How well do first-principles methods describe C3H4BrCdN3S (P21/c)?

Volume: calculated: r2SCAN+rVV10 13.55 Å³/atom | measured: 14.35 Å³/atom (296 K, diffraction)